DFT results

| Compound | Symmetry | Case | Functional | Remark | Computed band gap [eV] | observed |
|---|---|---|---|---|---|---|
| Ba2CaO6W | C2/m | - | DD-r2SCANH | - | 5.28 | Ba2CaO6W (I4/m): optical gap = 3.6 eV (at room temperature, from the onset of optical absorption) |
| Ti3MoIr2 | Cmmm | +1% biaxial strain in the (001) plane, other dimensions held | HSE06 | - | 0.00 | - |
| ScNiGe | P63mc | on the lattice of ScNiSn | r2SCAN | - | 0.00 | - |
| As2B4PSb | Pmm2 | +0.5% (100) biaxial strain | r2SCAN | - | 0.74 | - |
| GaO3Si | P-31m | - | HSE06 | - | 5.21 | - |
| NiPt2Sc | P4/mmm | - | HSE06 | - | 0.00 | - |
| AgAlInMg | Cm | - | PBEsol | - | 0.00 | - |
| Li4RaSb2 | R-3m | -1% (0001) biaxial strain | HSE06 | - | 0.95 | - |
| ordered Cs0.5Rb2.5AuBr2 | C2/m | - | evGW0@PBEsol | - | 5.55 | - |
| AgAs2In | P2/m | - | HSE06 | doubtful: it relaxed to a cell whose proportions differ from the given one's by over 8% | 0.00 | - |
| BrCl2La | R-3m | - | HSE06+D3 | - | 4.60 | - |
| Al5GaSb6 | P3m1 | - | M06-2X | - | 3.48 | - |